Calculated properties

In experiments on NaSb (P21/c), the formation enthalpy is -66.11 kJ/mol, or -0.3426 eV/atom (selected value of Hultgren et al.). NaSb (P21/c) was studied in vdW-DF-cx, where its ΔHf equals -0.33 eV atom⁻¹.

In the lab, BaMn2Sb2 (I4/mmm) shows an ordered moment of 3.83 μB (for Mn, at 6 K, by neutron diffraction, on a single crystal). tetragonal barium manganese antimonide (BaMn2Sb2) (I4/mmm) was studied in AM05, where its Mn spin moment equals 3.48 μ_B.

In experiments on Eu1 Ge1 K2 Se5 (P21/c), the volume is 29.22 Å³/atom (167 K, diffraction). Within r²SCANh, monoclinic Eu1 Ge1 K2 Se5 (P21/c) is found to have a V/N of 29.4 A^3/atom.

As measured, Bi1 Cu1 O1 Se1 (P4/nmm) has a = 3.927, c = 8.928 Å (tetragonal ZrCuSiAs type, ceramic, 300 K, powder XRD). Within revPBE+D3, tetragonal Bi1 Cu1 O1 Se1 (P4/nmm) is found to have an a-axis lattice constant of 3.899 Å and a lattice constant c of 8.784 Å.

In experiments on BaMn2P2 (I4/mmm), the ordered moment is 4.2 μB (ThCr2Si2-type tetragonal, powder, for Mn, neutron diffraction). tetragonal barium manganese phosphide (BaMn2P2) (I4/mmm) was studied in MS2, where its Mn spin moment equals 3.51 μ_B.

Experimentally, CaMg(CO3)2 (R-3) has a volume of 10.67 Å³/atom (diffraction). dolomite (CaMg(CO3)2) (using the r²SCAN-relaxed structure) was studied in AFQMC (remark: in a supercell of 10 atoms, carried to the infinite crystal by the RPA), where its V/N equals 10.7 A^3/atom.

Within hybrid DFT (HSE06), cubanite (CuFe2S3) (Pnma) is found to have a calculated direct gap Eg^dir of 1.98 eV.

Within QSGW, orthorhombic perovskite LaInO3 (using the r²SCAN-relaxed structure) is found to have a calculated E_gap of 5.85 eV.

Experiment gives Mg3 N4 Si1 Sr1 (I41/a) an optical gap of 3.9 eV (tetragonal, UCr4C4-type). tetragonal Mg3 N4 Si1 Sr1 (I41/a) was studied in LAK, where its calculated E_gap equals 3.40 eV.

Within r²SCAN+U, monoclinic Co1 Li3 Mn1 Ni1 O6 (C2) (remark: without LO-TO splitting) is found to have a top zone-centre optical mode of 610 1/cm.

Within revPBE+D3, trigonal cobalt niobium oxide (Co4Nb2O9) (P-3c1) (remark: D3 may have made this false; in its own antiferromagnetic order) is found to have a magnetization M of 0.00 μB per atom.

Within DFT (r2SCAN), orthorhombic cesium lutetium selenide (CsLu7Se11) (Cmce) is found to have a cohesive energy E_coh of 5.17 eV atom⁻¹.

Experimentally, Cs2TlAgBr6 (Fm-3m) has a band gap of 0.95 eV. double perovskite Cs2TlAgBr6 was studied in vdW-DF-cx, where its calculated E_gap equals 0.00 eV.

Experiment gives SrO (Fm-3m) a C44 of 59.5 GPa (single crystal, 200 K). Within DFT (LDA), NaCl-type SrO is found to have a C33 of 209 GPa, a C44 of 56.0 GPa and a C66 of 56.0 GPa.

In the lab, Cs2CrO4 (Pnma) shows a volume of 20.71 Å³/atom (diffraction). Within r²SCAN+rVV10, orthorhombic cesium chromium oxide (Cs2CrO4) (Pnma) is found to have a V/N of 20.6 A^3/atom.

In experiments on K2CrO4 (Pnma), the static permittivity is 7.3 (298 K, at 60 MHz). Within HSEsol, orthorhombic potassium chromium oxide (K2CrO4) (Pnma) is found to have a static dielectric constant κ of 7.9.

Within r²SCAN+rVV10, monoclinic barium gallium selenide (Ba2GaSe4) (P21/c) is found to have a V/N of 30.4 A^3/atom.

When HgCr2Se4 (Fd-3m) is measured, the saturation moment per atom is 0.806 μB (spinel). HgCr2Se4 (Fd-3m) was studied in SCAN, where its magnetization M equals 0.86 μB per atom.

As measured, ThN (Fm-3m) has a = 5.159 Å (NaCl type, 298 K, melted, up to 1.2% oxygen impurity, Debye-Scherrer X-ray diffraction). rock-salt ThN (Fm-3m) was studied in MS2, where its a-axis lattice constant equals 5.130 Å.

orthorhombic barium lanthanum indium selenide (BaLa2In2Se7) (Pbam) was studied in BLYP, where its ΔHf equals -1.46 eV atom⁻¹.

When BiSCl (Pnma) is measured, the formation enthalpy is -207.5 kJ/mol (powder, 298 K, decomposition pressure measurements). Within LAK, demicheleite-(Cl) (BiSCl) (Pnma) is found to have a ΔHf of -0.81 eV atom⁻¹.

As measured, EuAuSb (P63/mmc) has a = 4.671 Å (X-ray diffraction). Within PBE+D3, hexagonal europium gold antimonide (EuAuSb) (P63/mmc) is found to have an a-axis lattice constant of 4.702 Å and a lattice constant c of 7.978 Å.

chalcopyrite LiGaTe2 (I-42d) was studied in DFT (PBE), where its V/N equals 30.7 A^3/atom.

Within revPBE+D3, monoclinic B3 K1 O9 Zn4 (P2/c) is found to have a ΔHf of -1.85 eV atom⁻¹.

Within PBE+D3, double perovskite Ba2YTaO6 (Fm-3m) is found to have a high-frequency dielectric constant of 4.60.

When Rh2S3 (Pbcn) is measured, the band gap is 0.8 eV (300 K, thermal activation). Rh2S3 (Pbcn) was studied in PBE0, where its calculated E_gap equals 1.84 eV.

In the lab, Ti2CS (P63/mmc) shows a bulk modulus of 191 GPa (powder, 298 K, high-pressure XRD). Within PBE0, Ti2CS MAX phase is found to have a bulk modulus B0 of 199 GPa.

In the lab, PbMoO4 (I41/a) shows a = 5.44, c = 12.11 Å (scheelite, 298 K). scheelite-type PbMoO4 was studied in hybrid DFT (HSE06), where its a-axis lattice constant equals 5.468 Å and its lattice constant c equals 12.167 Å.

cubic Ca3 Cr2 O12 Si3 (Ia-3d) was studied in DFT (r2SCAN) (remark: in its own antiferromagnetic order), where its magnetization M equals 0.00 μB per atom.

Within hybrid DFT (HSE06), orthorhombic barium holmium zinc oxide (BaHo2ZnO5) (Pnma) (remark: of the electrons alone, at long wavelengths) is found to have a refraction index of 2.00 and a double refraction of 0.0164.

Experimentally, FePt (P4/mmm) has a = 2.72, c = 3.72 Å (tetragonal, primitive tetragonal cell, X-ray powder diffraction). Within OFR2, fct FePt is found to have an a-axis lattice constant of 2.723 Å and a lattice constant c of 3.650 Å.

In experiments on LiCoO2 (R-3m), the bulk modulus is 149.2 GPa. Within MS2, Reuss's bound, as under hydrostatic pressure, layered LiCoO2 (R-3m) is found to have a bulk modulus B0 of 157 GPa.